DFT results

At the DFT-PBE level, CdZnS2 (space group P3m1) (remark: doubtful) shows a one-third of the trace of the high-frequency dielectric tensor of 6.106 and a long-wavelength refractive index n$_∞$ averaged over polarisation directions of 2.471.
According to hybrid DFT (HSE06), Hf$_2$ZrSe$_6$ (space group P-3m1) has a theoretical band-gap energy of 0.80 eV.
According to PBE0@PBE, a 2D sheet of WS$_2$ has a theoretical minimum direct band gap of 3.135 eV.
According to DFT-PBE, TaSiC$_2$ (space group P3m1) has an electronic DOS in a window of about ±0.2 eV centered on the Fermi energy of 0.272 states/eV per atom.
At the PET-OMat-S (machine-learned potential) level, ZrTi7N4 (space group Cm) shows a G$_{VRH}$ of 114.5 GPa and a Hill-averaged Young's modulus of 286.3 GPa.
At the r2SCAN+D3(BJ) level, Mg$_2$Cd$_3$Sn$_3$O$_8$ (space group P4mm) (remark: doubtful: it includes the strain energy of another functional's geometry) shows a ΔE$_f$ of -1.45 eV atom⁻¹.
At the r2SCAN+D3(BJ) level, ordered InTe$_{0.5}$Se$_{0.5}$ (space group R3m) shows an average electron effective mass of 0.10 m0.
According to DFT (r2SCAN), Zr4GeBi7 (space group Pm) has a mean distance between the Bi site and its first-shell neighbors of 3.175 Å.
According to MACE-MPA-0 (machine-learned potential), Ag$_4$OS (space group P-43m) has a bulk elastic modulus of 54 GPa.
At the rigid-ion Morse (force field) level, ZrTiO4 (space group Pmn21) (-2% biaxial strain in the (001) plane) shows a strain energy per atom of 4.316 meV atom⁻¹ and a mean in-plane normal stress in the tension-positive convention of -1.138 GPa.
At the DFT-PBE level, CdCuAl$_4$O$_8$ (space group F-43m) (+1% equibiaxial strain in (001)) shows an electronic DOS in a window of about ±0.4 eV centered on the Fermi energy of 0.242 states/eV per atom, a spin polarisation of the electronic states near the Fermi level of -76.31 %, a largest local magnetic moment (spin contribution) of 0.596 μB, a strain energy per atom of 0.796 meV atom⁻¹ and a mean in-plane normal stress in the tension-positive convention of 1.461 GPa.
At the PBE+D3(BJ) level, CdSnO3 (space group Pnma) shows a ΔE$_f$ of -1.56 eV atom⁻¹.
According to HSE06@PBE, ordered SnS$_{1.75}$Se$_{0.25}$ (space group R3m) (under biaxial strain of -2.4% in the (10-10) plane, other dimensions fixed) has a theoretical minimum direct band gap of 1.445 eV.
According to DFT-PBEsol, rh-In$_2$O$_3$ (+1.5% equibiaxial strain in (0001)) has a harmonic mean of the directional hole effective masses of 2.780 m0, a strain energy per atom of 5.207 meV atom⁻¹ and a mean in-plane normal stress in the tension-positive convention of 4.506 GPa.
According to DFT (LDA), GeBi$_3$SbS$_7$ (space group P3m1) (-3% equibiaxial strain in (0001)) has an average volume per atom of 22.5 Å3/atom.
According to PET-OMat-S (machine-learned potential), D019 Ti3Ga (space group P63/mmc) (-1.5% biaxial strain in the (0001) plane) (remark: without LO-TO splitting) has an ω$_{max}$(Γ) of 285 1/cm.
At the DFT-PBEsol level, a 2D sheet of ordered In$_{0.5}$Ga$_{0.5}$Se shows a lattice parameter a of 3.862 Å, an average nearest-neighbour interatomic distance of 2.554 Å and a vertical distance between the top and bottom atoms of 5.093 Å.
At the DFT (LDA) level, K$_4$ZnCSe (space group R3m) (under biaxial strain of -3% in the (0001) plane, other dimensions fixed) shows a strain energy per atom of 8.707 meV atom⁻¹ and a mean in-plane normal stress in the tension-positive convention of -1.792 GPa.
In experiments on unstrained InN (P63mc), the volume is 15.39 Å³/atom (diffraction). At the DFT-PBE level, rock-salt InN (uniaxial [001] strain of -1.6%) shows an average volume per atom of 13.0 Å3/atom.
According to DFT-PBE, LiNbSe$_3$ (space group P4mm) (remark: doubtful: it relaxed to a cell whose proportions differ from the given one's by over 8%) has an electronic DOS in a window of about ±0.2 eV centered on the Fermi energy of 0.129 states/eV per atom.
According to DFT-PBE, K$_2$LiOs$_2$O$_6$ (space group R-3) (-2.4% uniaxial deformation along [0001], cell otherwise fixed) has an average nearest-neighbour interatomic distance of 2.152 Å, a shortest center-to-vertex distance in the O coordination polyhedron of 1.998 Å and a longest O–X distance (X = first-shell neighbor) of 2.007 Å.
According to DFT (r2SCAN), a sheet of SnO has a conduction band minimum below the vacuum level of 2.29 eV.
At the revPBE level, ordered Ta$_{1.6}$Nb$_{0.4}$C (space group C2/m) (+4.5% uniaxial deformation along [100], cell otherwise fixed) shows an electronic DOS in a window of about ±0.4 eV centered on the Fermi energy of 0.333 states/eV per atom.
At the PET-MAD-S 1.6 (machine-learned potential) level, Cd$_3$PAs (space group Cmme) shows a bulk elastic modulus of 57 GPa.
At the DFT-PBE level, ordered Cs$_{0.5}$Li$_{0.5}$TaO$_3$ (space group Pmm2) shows a ΔE$_f$ of -2.66 eV atom⁻¹.
According to SCAN, TiHf$_2$VO$_8$ (space group P2) (remark: doubtful: it includes the strain energy of another functional's geometry) has a ΔE$_f$ of -3.43 eV atom⁻¹.
According to DFT-PBE, SiZrO4 (space group I-4m2) (-3.6% biaxial strain in the (001) plane) has a relative change in the (001) interplanar spacing of 3.572 %.
At the DFT (r2SCAN) level, ordered SnS$_{1.5}$Se$_{0.5}$ (space group Imm2) (uniaxial [100] strain of +2.4%) shows a longest Sn–X distance (X = first-shell neighbor) of 2.708 Å and a mean lateral strain ε$_{lat}$ of -0.538 %.
At the DFT (LDA) level, NaPt2S3 (space group R-3m) shows a harmonic mean of the directional hole effective masses of 1.259 m0.
According to optB88-vdW, ordered In$_{0.5}$GaAl$_{0.5}$Se$_3$ (space group R3) (uniaxial [0001] strain of -1%) has a theoretical band-gap energy of 0.00 eV.
According to LDA (VWN), TiSiO$_4$ (space group Cmmm) has a harmonic mean of the directional hole effective masses of 1.739 m0.
At the DFT (LDA) level, CuSn$_2$ZnO$_4$ (space group P4mm) (under an applied pressure of 2 GPa) shows a theoretical band-gap energy of 0.00 eV.